| formula | symmetry | functional | volume [Å³/atom] | observed |
|---|---|---|---|---|
| half-Heusler ZrCoSb | - | r2SCAN0 | 18.1 | - |
| ZrSi2 | Cmcm | BEEF-vdW | 16.7 | volume = 16.71 Å³/atom (diffraction) |